DFT results

In experiments on unstrained Se (P21/c), the volume is 29.81 Å³/atom (299 K, diffraction). With MACE-MPA-0 (machine-learned potential), we obtain for Se (Pm-3m) (+2.4% biaxial strain in the (001) plane) a mean atomic volume of 24 Å3/atom. In the lab, Ga4GeO8 (C2/m) shows a volume of 10.84 Å³/atom (diffraction). Calculations on alpha-Ga4GeO8 (C2/m, #12) with GFN1-xTB (tight binding) yield a mean atomic volume of 12 Å3/atom. Calculations on Fe5Co3Pd2 (P4/mmm) with PBEsol yield a mean atomic volume of 12 Å3/atom. When ZnSO4 (Pnma) is measured, the volume is 11.55 Å³/atom (diffraction). Calculations on ZnSO4 (F-43m, #216) with vdW-DF-cx yield a mean atomic volume of 20 Å3/atom. When unstrained LiGaO2 (Pna21) is measured, the volume is 10.75 Å³/atom (diffraction). With LDA, we obtain for LiGaO2 (P4/mmm, #123) (-1.6% uniaxial strain along [001]) a mean atomic volume of 8 Å3/atom. Calculations on BaPbTi2O6 (Amm2, #38) with MACE-MPA-0+D3(BJ) (machine-learned potential) yield a mean atomic volume of 13 Å3/atom. In experiments on unstrained PtGe (Pnma), the volume is 16.08 Å³/atom (diffraction). With PBEsol, we obtain for MnP-type PtGe (Pnma, #62) (-2.4% biaxial strain in the (001) plane) a mean atomic volume of 16 Å3/atom. With PET-MAD-S 1.6 (machine-learned potential), we obtain for Ba2SI2 (Ibam, #72) (-3% uniaxial strain along [010]) a mean atomic volume of 44 Å3/atom. With PBEsol, we obtain for CoAg2Ni (Pmm2, #25) (at 12 GPa) a mean atomic volume of 13 Å3/atom. Calculations on Co5Ge2Si3 (C2/m, #12) (-0.75% biaxial strain in the (001) plane) with PBEsol yield a mean atomic volume of 11 Å3/atom. With r2SCAN, we obtain for Nb3AlC2 (P63/mmc) a mean atomic volume of 13 Å3/atom. Calculations on Ti2AgAl5 (P2) with PET-OMAD-S (machine-learned potential) yield a mean atomic volume of 16 Å3/atom. Measurements on Au (Fm-3m) find a volume of 16.88 Å³/atom (293 K, diffraction). With PBEsol, we obtain for fcc Au a mean atomic volume of 17 Å3/atom. Calculations on Ba3ZrHf2O9 (P-3m1) with MACE-MPA-0 (machine-learned potential) yield a mean atomic volume of 15 Å3/atom. Calculations on MoZrS4 (Cmmm, #65) with PBEsol yield a mean atomic volume of 20 Å3/atom. With vdW-DF-cx, we obtain for Co3PO4F3 (R3, #146) a mean atomic volume of 13 Å3/atom.